DFT results

formula; space group; case; functional; remark; result; measured
BaCuScS₃; Cmcm, #63; 600 K; r²SCAN; -; "lattice thermal conductivity (a) 2.1 W/(m K); lattice thermal conductivity (b) 1.2 W/(m K); lattice thermal conductivity (c) 1.4 W/(m K)"; -
HgWO₄; C2/c, #15; 300 K; r²SCAN; -; "lattice thermal conductivity 3.0 W/(m K); isotopically pure lattice thermal conductivity 3.0 W/(m K); lattice thermal conductivity in 100 nm grains 2.3 W/(m K); lattice thermal diffusivity 1.3 mm²/s; isochoric heat capacity 2.31 MJ/(m³ K); heat capacity weighted anharmonic linewidth percent of frequency 2.1"; -
akimotoite (MgSiO3); R-3; at 600 K; r²SCAN; -; "lattice thermal conductivity 12 W/(m K); isotopically pure lattice thermal conductivity 12 W/(m K); lattice thermal conductivity in 100 nm grains 9.1 W/(m K); lattice thermal diffusivity 2.8 mm²/s; isochoric heat capacity 4.14 MJ/(m³ K); heat capacity weighted anharmonic linewidth percent of frequency 2.1"; -
BaSrZn₂F₈; I4̄, #82; 300 K; r²SCAN; -; "lattice thermal conductivity (a) 1.3 W/(m K); lattice thermal conductivity (b) 1.3 W/(m K); lattice thermal conductivity (c) 1.1 W/(m K)"; -
antiperovskite Ca₃SnO; -; 300 K; r²SCAN; -; "lattice thermal conductivity 7.0 W/(m K); isotopically pure lattice thermal conductivity 7.1 W/(m K); lattice thermal conductivity in 100 nm grains 5.2 W/(m K); lattice thermal diffusivity 4.1 mm²/s; isochoric heat capacity 1.71 MJ/(m³ K); heat capacity weighted anharmonic linewidth percent of frequency 1.5"; Ca3SnO (Pm-3m): thermal conductivity 1.7 W/(m K) (polycrystal, doped, 290 K, four-contact measurement)
Sr₃V(BO₃)₃; R3̄, #148; 300 K; r2SCAN+U; -; "lattice thermal conductivity (a) 1.9 W/(m K); lattice thermal conductivity (b) 1.9 W/(m K); lattice thermal conductivity (c) 2.9 W/(m K)"; -
ordered BaSe₀.₅S₀.₅; Pmmn, #59; 600 K; r2SCAN+rVV10; -; "lattice thermal conductivity 2.6 W/(m K); isotopically pure lattice thermal conductivity 2.6 W/(m K); lattice thermal conductivity in 100 nm grains 1.8 W/(m K); lattice thermal diffusivity 2.1 mm²/s; isochoric heat capacity 1.20 MJ/(m³ K); heat capacity weighted anharmonic linewidth percent of frequency 4.3"; -
AgAlGeSe₄; I4̄, #82; 600 K; r2SCAN+rVV10; -; "lattice thermal conductivity 0.89 W/(m K); isotopically pure lattice thermal conductivity 0.89 W/(m K); lattice thermal conductivity in 100 nm grains 0.67 W/(m K); lattice thermal diffusivity 0.55 mm²/s; isochoric heat capacity 1.60 MJ/(m³ K); heat capacity weighted anharmonic linewidth percent of frequency 5.4"; -
SrAgAs; P6̄2m, #189; 300 K; r²SCAN; "metallic, and in good metals electrons carry most of the heat; the lattice part leaves out scattering by electrons, so may be too high"; "lattice thermal conductivity (a) 0.79 W/(m K); lattice thermal conductivity (b) 0.79 W/(m K); lattice thermal conductivity (c) 1.2 W/(m K)"; -
MnAl₂TeO₈; Cmmm, #65; 600 K; r2SCAN+U; -; "lattice thermal conductivity 15 W/(m K); isotopically pure lattice thermal conductivity 16 W/(m K); lattice thermal conductivity in 100 nm grains 11 W/(m K); lattice thermal diffusivity 4.0 mm²/s; isochoric heat capacity 3.84 MJ/(m³ K); heat capacity weighted anharmonic linewidth percent of frequency 1.7"; -
InSbSe; Pm, #6; 300 K; r2SCAN+rVV10; -; "lattice thermal conductivity 3.3 W/(m K); isotopically pure lattice thermal conductivity 3.3 W/(m K); lattice thermal conductivity in 100 nm grains 2.1 W/(m K); lattice thermal diffusivity 2.7 mm²/s; isochoric heat capacity 1.20 MJ/(m³ K); heat capacity weighted anharmonic linewidth percent of frequency 0.94"; -
CaCuGe₂O₆; P2₁/c, #14; 300 K; r²SCAN; -; "lattice thermal conductivity 3.4 W/(m K); isotopically pure lattice thermal conductivity 3.4 W/(m K); lattice thermal conductivity in 100 nm grains 2.7 W/(m K); lattice thermal diffusivity 1.3 mm²/s; isochoric heat capacity 2.64 MJ/(m³ K); heat capacity weighted anharmonic linewidth percent of frequency 2.2"; -
ZnIn₂Se₂S₂; P1, #1; 600 K; r2SCAN+rVV10; -; "lattice thermal conductivity (a) 2.4 W/(m K); lattice thermal conductivity (b) 2.7 W/(m K); lattice thermal conductivity (c) 3.0 W/(m K)"; -
Ca₂NiCoSi₄O₁₂; C2, #5; 300 K; r2SCAN+U; -; "lattice thermal conductivity (a) 6.2 W/(m K); lattice thermal conductivity (b) 5.4 W/(m K); lattice thermal conductivity (c) 10 W/(m K)"; -
monoclinic WO₃; P2₁/c, #14; 300 K; r²SCAN; -; "lattice thermal conductivity 7.1 W/(m K); isotopically pure lattice thermal conductivity 7.1 W/(m K); lattice thermal conductivity in 100 nm grains 5.9 W/(m K); lattice thermal diffusivity 3.1 mm²/s; isochoric heat capacity 2.25 MJ/(m³ K); heat capacity weighted anharmonic linewidth percent of frequency 1.8"; -
HfTaVO₆; P4₂nm, #102; 300 K; r2SCAN+U; -; "lattice thermal conductivity (a) 9.4 W/(m K); lattice thermal conductivity (b) 9.4 W/(m K); lattice thermal conductivity (c) 8.1 W/(m K)"; -